orthorhombic Ge1 O4 Ti1 (Cmmm) was studied in LAK, where its V/N equals 10 A^3/atom. Within PBEsol, trigonal Cd2 Cl1 P1 (P3m1) is found to have a V/N of 27 A^3/atom. trigonal Al7 Rh3 Ta1 W1 (P312) was studied in PBE, where its V/N equals 15 A^3/atom. tetragonal Al2 Ni9 Pd1 (P4/mmm) (-1% biaxial strain in the (001) plane) was studied in PET-OMat-S (machine-learned potential), where its V/N equals 11 A^3/atom. Within r2SCAN, tetragonal O6 Ru1 Sr2 Ti1 (I4/m) is found to have a V/N of 12 A^3/atom. trigonal Co2 Ir1 Ni1 (P3m1) was studied in MACE-MPA-0 (machine-learned potential), where its V/N equals 12 A^3/atom. Within PBE+D3(BJ), nevskite (bismuth monoselenide) (-2.4% biaxial strain in the (0001) plane) is found to have a V/N of 28 A^3/atom. As measured, unstrained BiSe (Fm-3m) has a volume of 26.87 Å³/atom (diffraction). trigonal Mo2 O9 W1 (P3̄m1) was studied in r2SCAN, where its V/N equals 14 A^3/atom. Within SevenNet-0 (machine-learned potential), orthorhombic Co1 Hf1 Ni1 Y1 (Pmc2₁) is found to have a V/N of 18 A^3/atom. Within PBE, Nb6SiAs (Pm-3) is found to have a V/N of 17 A^3/atom. trigonal O1 Sn6 (P3̄1c) was studied in rev-vdW-DF2, where its V/N equals 24 A^3/atom. Within PBE, hexagonal Co1 Ti1 (P6̄m2) is found to have a V/N of 14 A^3/atom. Within MACE-MPA-0 (machine-learned potential), rhombohedral As1 Ga4 P2 Sb1 (R3m) is found to have a V/N of 24 A^3/atom. hexagonal Bi1 Co1 (P6₃/mmc) was studied in PBEsol, where its V/N equals 18 A^3/atom. trigonal Mg1 O2 Zn1 (P3m1) (+0.8% biaxial strain in the (0001) plane) was studied in rigid-ion Morse (force field), where its V/N equals 12 A^3/atom. tetragonal Nb1 O4 (P4/mcc) was studied in PBE, where its V/N equals 11 A^3/atom.